{"formula": "cubic Li₃Sb", "xc": "PBEsol", "direction-averaged lattice contribution to the thermal conductivity at 300 K [W m-1 K-1]": 3.058, "average lattice thermal conductivity of the isotopically pure crystal at 300 K [W m-1 K-1]": 3.088, "expt.": "thermal conductivity = 2 W/(m K) (polycrystal, 98% dense, 300 K, less the electrons' part, laser flash with Dulong-Petit heat capacity)"}
{"formula": "BaTa₂O₆", "sg": "P-31m", "case": "-0.8% isotropic strain within the (0001) plane", "xc": "PET-OMat-S (machine-learned potential)", "direction-averaged lattice contribution to the thermal conductivity at 300 K [W m-1 K-1]": 3.256, "κL (⊥ c, 300 K) [W m-1 K-1]": 3.929, "phonon thermal conductivity along the c-axis at 300 K [W m-1 K-1]": 1.908, "average lattice thermal conductivity of the isotopically pure crystal at 300 K [W m-1 K-1]": 3.259}
{"formula": "ordered Sn₀.₅Si₀.₅S₂", "sg": "I-4", "xc": "PBEsol", "direction-averaged lattice contribution to the thermal conductivity at 300 K [W m-1 K-1]": 3.473, "κL (⊥ c, 300 K) [W m-1 K-1]": 3.090, "phonon thermal conductivity along the c-axis at 300 K [W m-1 K-1]": 4.239, "average lattice thermal conductivity of the isotopically pure crystal at 300 K [W m-1 K-1]": 3.524}
{"formula": "antifluorite K2O", "sg": "Fm-3m", "xc": "r2SCAN", "remark": "doubtful: two programs disagree under PBEsol", "direction-averaged lattice contribution to the thermal conductivity at 300 K [W m-1 K-1]": 3.944, "average lattice thermal conductivity of the isotopically pure crystal at 300 K [W m-1 K-1]": 3.958}